Q: What does r2SCAN+SOC give for the (100) facet of Mg1 Pt2 Ti2 (space group P4/mbm) (11.3 Å thick film)?
A: The work function φ is 4.10 eV.

Task: estimate the HSE06 hybrid DFT result for a two-dimensional (2D) nanosheet of I6 Na2 Tc1 (space group R$\bar{3}$) (N = 2 layers).
Answer: work function φ 6.25 eV

Task: estimate the HSEsol+SOC result for the (10$\bar{1}$0) facet of Au1 Bi2 Ni1 (space group P$\bar{3}$m1) (7.5 Å thick film).
Answer: work function φ 4.35 eV

Task: estimate the DFT (PBEsol) result for the (010) facet of Pd1 Se1 Te1 (space group P2$_1$/m) (5.9 Å thick film).
Answer: work function φ 5.00 eV

Q: What does HSE06 hybrid DFT give for the (10$\bar{1}$1) facet of Au1 Ni2 Sn4 (space group R$\bar{3}$m) (10.9 Å thick film)?
A: The work function φ is 4.41 eV.

Task: estimate the DFT (PBEsol) result for a (001)-cut slab of La1 Pd4 Sn6 (~10 Å thick, indexed on the ordered crystal's axes, outermost Sn replaced by In).
Answer: work function φ 4.31 eV

Task: estimate the rMS-RPBEl result for the (100) facet of Ga2 In2 Mg7 (space group C2/m) (6.8 Å thick film).
Answer: work function φ 3.69 eV

Task: estimate the HSE06 hybrid DFT result for the (10$\bar{1}$0) facet of Mg3 Pt1 Si2 Y3 (space group P$\bar{6}$2m) (6.2 Å thick film).
Answer: work function φ 2.95 eV

Task: estimate the BEEF-vdW result for the (11$\bar{2}$0) facet of Au2 Ba5 Sr2 (space group P$\bar{3}$m1) (4.5 Å thick film).
Answer: work function φ 2.46 eV

Task: estimate the HSEsol result for the (100) facet of As1 La1 N1 Ru1 (space group P4/nmm) (8.1 Å thick film).
Answer: work function φ 3.21 eV

Q: What does MS-B86bl give for the (001) surface of Ag3Te2 (space group P-421m) (15.4 Å film)?
A: The work function φ is 4.90 eV.

Task: estimate the GAM result for the (11-20) surface of MgSc2N (space group P63/mmc) (4.8 Å film).
Answer: work function φ 3.16 eV

Task: estimate the DFT (PBEsol) result for the (111) facet of Pd (space group Fm$\bar{3}$m) (13.4 Å thick film).
Answer: work function φ 5.36 eV
In experiments on it, the work function is 5.67 eV ((111) face, from a review of measurements).

Task: estimate the HSE06 hybrid DFT result for V$_{\mathrm{In}}^{0}$ in a sheet of Ge1 In1 S3 (periodic cell with 30 atoms) (remark: doubtful).
Answer: work function φ 5.72 eV

Task: estimate the DFT (PBEsol) result for the (11-20) surface of LaNbSi3 (space group P63/mmc) (9.3 Å film).
Answer: work function φ 4.30 eV

Q: What does WC give for the (110) facet of Au5 In1 (space group P2/m) (8.5 Å thick film) (remark: doubtful: the cells may differ in a second way, such as a distortion that only some of them made, so their differences needn't come from the stated change)?
A: The work function φ is 4.73 eV.